First-principles data

Formula & Symmetry & Case & Method & Remark & Result & expt. \\
\hline
2H-zinc selenide & - & (11-20)-plane biaxial strain: +1% & DFT (r2SCAN) & - & Tr(κ_L)/3 at room temperature 15.67 W/m-K; basal-plane (⊥ c) lattice thermal conductivity at room temperature 15.43 W/m-K; lattice thermal conductivity κ_L along c at room temperature 16.15 W/m-K; lattice thermal conductivity (κ_xx + κ_yy + κ_zz)/3 at room temperature with one isotope per element 16.66 W/m-K & ZnSe (F-43m): thermal conductivity = 0.2 W/(cm K) (300 K, n-type, approximate); unstrained ZnSe (cubic, F-43m): thermal conductivity = 18 W/(m K) (single crystal) \\
rutile MgF2 & P42/mnm & started as rutile & PET-MAD-S 1.6+D3(BJ) (machine-learned potential) & - & Tr(κ_L)/3 at room temperature 22.74 W/m-K; basal-plane (⊥ c) lattice thermal conductivity at room temperature 18.78 W/m-K; lattice thermal conductivity κ_L along c at room temperature 30.68 W/m-K; lattice thermal conductivity (κ_xx + κ_yy + κ_zz)/3 at room temperature with one isotope per element 23.11 W/m-K & thermal conductivity = 15 W/(m K) (293 K), thermal conductivity = 21 W/(m K) (single crystal, in the basal plane), thermal conductivity = 30 W/(m K) (single crystal, along c) \\
chalcostibite-type copper antimony diselenide & - & - & PET-OMAD-S (machine-learned potential) & - & Tr(κ_L)/3 at room temperature 1.314 W/m-K; lattice thermal conductivity (κ_xx + κ_yy + κ_zz)/3 at room temperature with one isotope per element 1.317 W/m-K & thermal conductivity = 2 W/(m K) (polycrystal, 295 K) \\
cadmium telluride & P42/mnm, #136 & - & DFT (PBEsol) & - & Tr(κ_L)/3 at room temperature 1.848 W/m-K; basal-plane (⊥ c) lattice thermal conductivity at room temperature 1.655 W/m-K; lattice thermal conductivity κ_L along c at room temperature 2.235 W/m-K; lattice thermal conductivity (κ_xx + κ_yy + κ_zz)/3 at room temperature with one isotope per element 1.861 W/m-K & CdTe (F-43m): thermal conductivity = 6.28 W/(m K) (lattice part); CdTe (zincblende, F-43m): thermal conductivity = 0.06 W/(cm K) \\
tetragonal lanthanum vanadate & I41/amd, #141 & - & DFT (PBEsol) & - & Tr(κ_L)/3 at room temperature 7.699 W/m-K; basal-plane (⊥ c) lattice thermal conductivity at room temperature 6.813 W/m-K; lattice thermal conductivity κ_L along c at room temperature 9.471 W/m-K; lattice thermal conductivity (κ_xx + κ_yy + κ_zz)/3 at room temperature with one isotope per element 7.705 W/m-K & - \\
ordered Mg0.5Zn0.5Se & P-4m2, #115 & +2.25% [100]/[001] shear strain & DFT (r2SCAN) & - & Tr(κ_L)/3 at room temperature 14.53 W/m-K; basal-plane (⊥ c) lattice thermal conductivity at room temperature 15.29 W/m-K; lattice thermal conductivity κ_L along c at room temperature 13.01 W/m-K; lattice thermal conductivity (κ_xx + κ_yy + κ_zz)/3 at room temperature with one isotope per element 15.49 W/m-K & - \\
hexagonal cadmium selenide & - & (10-10)-plane biaxial strain: +0.5% & PET-OMat-S (machine-learned potential) & - & Tr(κ_L)/3 at room temperature 8.273 W/m-K; basal-plane (⊥ c) lattice thermal conductivity at room temperature 8.159 W/m-K; lattice thermal conductivity κ_L along c at room temperature 8.499 W/m-K; lattice thermal conductivity (κ_xx + κ_yy + κ_zz)/3 at room temperature with one isotope per element 8.435 W/m-K & unstrained CdSe (P63mc): thermal conductivity = 0.063 W/(cm K) (300 K); unstrained CdSe (hexagonal, point group 6mm, P63mc): thermal conductivity = 6.2 W/(m K) (single crystal, in the basal plane, 293 K), thermal conductivity = 6.9 W/(m K) (single crystal, along c, 293 K) \\
AgMg2AlS4 & I-42m, #121 & - & DFT (r2SCAN) & doubtful & Tr(κ_L)/3 at room temperature 3.863 W/m-K; basal-plane (⊥ c) lattice thermal conductivity at room temperature 3.781 W/m-K; lattice thermal conductivity (κ_xx + κ_yy + κ_zz)/3 at room temperature with one isotope per element 3.904 W/m-K & - \\
c-boron phosphide & - & -1.2% [001] uniaxial strain & PET-OMAD-S (machine-learned potential) & - & Tr(κ_L)/3 at room temperature 461.4 W/m-K; basal-plane (⊥ c) lattice thermal conductivity at room temperature 467.8 W/m-K; lattice thermal conductivity κ_L along c at room temperature 448.6 W/m-K; lattice thermal conductivity (κ_xx + κ_yy + κ_zz)/3 at room temperature with one isotope per element 512.4 W/m-K & unstrained BP (F-43m): thermal conductivity = 540 W/(m K); unstrained BP (zincblende, F-43m): thermal conductivity = 4.6 W/(cm K), or 460 W/(m K) \\
sphalerite zinc telluride & - & - & DFT (PBEsol) & - & Tr(κ_L)/3 at room temperature 22.22 W/m-K; lattice thermal conductivity (κ_xx + κ_yy + κ_zz)/3 at room temperature with one isotope per element 23.49 W/m-K & thermal conductivity = 0.18 W/(cm K), or 18 W/(m K) (300 K, lattice part) \\
wurtzite gallium nitride & P63mc, #186 & +2.4% [1-100] uniaxial strain & PET-MAD-S 1.6 (machine-learned potential) & - & Tr(κ_L)/3 at room temperature 194.5 W/m-K; basal-plane (⊥ c) lattice thermal conductivity at room temperature 196.5 W/m-K; lattice thermal conductivity κ_L along c at room temperature 190.5 W/m-K; lattice thermal conductivity (κ_xx + κ_yy + κ_zz)/3 at room temperature with one isotope per element 262.5 W/m-K & GaN (P63mc): thermal conductivity = 2 W/(cm K) (single crystal, 1e+18 carriers per cm³, in the basal plane, 298 K, n-type, laser flash), thermal conductivity = 2 W/(cm K) (single crystal, 1e+18 carriers per cm³, along c, 298 K, n-type, laser flash); unstrained GaN (P63mc): thermal conductivity = 210 W/(m K) (300 K) \\
GaAlP2 & P-4m2 & +0.5% biaxial strain in the (001) plane & PET-OMAD-S (machine-learned potential) & - & Tr(κ_L)/3 at room temperature 42.34 W/m-K; basal-plane (⊥ c) lattice thermal conductivity at room temperature 45.08 W/m-K; lattice thermal conductivity κ_L along c at room temperature 36.84 W/m-K; lattice thermal conductivity (κ_xx + κ_yy + κ_zz)/3 at room temperature with one isotope per element 43.25 W/m-K & - \\
Mg4TiSiO8 & F-43m, #216 & - & DFT (r2SCAN) & - & Tr(κ_L)/3 at room temperature 19.10 W/m-K; lattice thermal conductivity (κ_xx + κ_yy + κ_zz)/3 at room temperature with one isotope per element 19.43 W/m-K & - \\
Y3InCu4O8 & R-3m & - & DFT (r2SCAN) & - & Tr(κ_L)/3 at room temperature 12.18 W/m-K; basal-plane (⊥ c) lattice thermal conductivity at room temperature 10.88 W/m-K; lattice thermal conductivity κ_L along c at room temperature 14.79 W/m-K; lattice thermal conductivity (κ_xx + κ_yy + κ_zz)/3 at room temperature with one isotope per element 12.32 W/m-K & - \\
zinc-blende aluminum arsenide & F-43m, #216 & - & PET-OMat-S (machine-learned potential) & - & Tr(κ_L)/3 at room temperature 72.51 W/m-K; lattice thermal conductivity (κ_xx + κ_yy + κ_zz)/3 at room temperature with one isotope per element 72.51 W/m-K & thermal conductivity = 0.8 W/(cm K) (300 K) \\
Al6As5Sb & P3m1, #156 & (0001)-plane biaxial strain: +3% & PET-OMat-S+D3(BJ) (machine-learned potential) & - & Tr(κ_L)/3 at room temperature 29.95 W/m-K; basal-plane (⊥ c) lattice thermal conductivity at room temperature 36.37 W/m-K; lattice thermal conductivity κ_L along c at room temperature 17.10 W/m-K; lattice thermal conductivity (κ_xx + κ_yy + κ_zz)/3 at room temperature with one isotope per element 30.10 W/m-K & - \\
A-type yttrium oxide & P-3m1, #164 & - & DFT (PBEsol) & - & Tr(κ_L)/3 at room temperature 5.782 W/m-K; basal-plane (⊥ c) lattice thermal conductivity at room temperature 5.782 W/m-K; lattice thermal conductivity κ_L along c at room temperature 5.781 W/m-K; lattice thermal conductivity (κ_xx + κ_yy + κ_zz)/3 at room temperature with one isotope per element 5.784 W/m-K & Y2O3 (cubic, Ia-3): thermal conductivity = 13.5 W/(m K) (single crystal, 300 K), thermal conductivity = 14 W/(m K) (polycrystal, 300 K) \\
SrCu2O2 & I41/amd, #141 & - & PET-OMAD-S (machine-learned potential) & - & Tr(κ_L)/3 at room temperature 1.691 W/m-K; basal-plane (⊥ c) lattice thermal conductivity at room temperature 1.602 W/m-K; lattice thermal conductivity κ_L along c at room temperature 1.868 W/m-K; lattice thermal conductivity (κ_xx + κ_yy + κ_zz)/3 at room temperature with one isotope per element 1.694 W/m-K & - \\
ordered Sc0.5Al0.5N & R3m, #160 & - & PET-OMAD-S (machine-learned potential) & - & Tr(κ_L)/3 at room temperature 84.50 W/m-K; basal-plane (⊥ c) lattice thermal conductivity at room temperature 98.19 W/m-K; lattice thermal conductivity κ_L along c at room temperature 57.13 W/m-K; lattice thermal conductivity (κ_xx + κ_yy + κ_zz)/3 at room temperature with one isotope per element 84.57 W/m-K & - \\
ordered Hf0.5Zr0.5O2 & P-421m, #113 & - & PET-OMat-S+D3(BJ) (machine-learned potential) & - & Tr(κ_L)/3 at room temperature 13.55 W/m-K; basal-plane (⊥ c) lattice thermal conductivity at room temperature 12.15 W/m-K; lattice thermal conductivity κ_L along c at room temperature 16.34 W/m-K; lattice thermal conductivity (κ_xx + κ_yy + κ_zz)/3 at room temperature with one isotope per element 13.66 W/m-K & - \\
chalcopyrite CuInSe2 & I-42d & +1.6% uniaxial strain along [110] & PET-MAD-S 1.6 (machine-learned potential) & - & Tr(κ_L)/3 at room temperature 5.901 W/m-K; basal-plane (⊥ c) lattice thermal conductivity at room temperature 5.811 W/m-K; lattice thermal conductivity κ_L along c at room temperature 6.081 W/m-K; lattice thermal conductivity (κ_xx + κ_yy + κ_zz)/3 at room temperature with one isotope per element 5.932 W/m-K & unstrained CuInSe2 (I-42d): thermal conductivity = 3.7 W/(m K) (298 K); unstrained CuInSe2 (chalcopyrite, I-42d): thermal conductivity = 3.7 W/(m K) (300 K) \\
Mg6ZnO7 & R-3m & at 4 GPa & PET-OMat-S (machine-learned potential) & - & Tr(κ_L)/3 at room temperature 14.51 W/m-K; basal-plane (⊥ c) lattice thermal conductivity at room temperature 17.13 W/m-K; lattice thermal conductivity κ_L along c at room temperature 9.264 W/m-K; lattice thermal conductivity (κ_xx + κ_yy + κ_zz)/3 at room temperature with one isotope per element 15.37 W/m-K & - \\
indium nitride & F-43m, #216 & - & DFT (r2SCAN) & - & Tr(κ_L)/3 at room temperature 117.6 W/m-K; lattice thermal conductivity (κ_xx + κ_yy + κ_zz)/3 at room temperature with one isotope per element 119.1 W/m-K & InN (P63mc): thermal conductivity = 120 W/(m K) (295 K) \\
4H-zinc sulfide & P63mc, #186 & at 5 gigapascals & PET-OMat-S (machine-learned potential) & - & Tr(κ_L)/3 at room temperature 32.77 W/m-K; basal-plane (⊥ c) lattice thermal conductivity at room temperature 34.27 W/m-K; lattice thermal conductivity κ_L along c at room temperature 29.79 W/m-K; lattice thermal conductivity (κ_xx + κ_yy + κ_zz)/3 at room temperature with one isotope per element 37.49 W/m-K & ZnS (phase not stated) at ambient pressure: thermal conductivity = 27 W/(m K) (grade ZnS(m)); ZnS (wurtzite, P63mc) at ambient pressure: thermal conductivity = 27 W/(m K) (in the basal plane); ZnS (zincblende, F-43m) at ambient pressure: thermal conductivity = 0.26 W/(cm K) (300 K) \\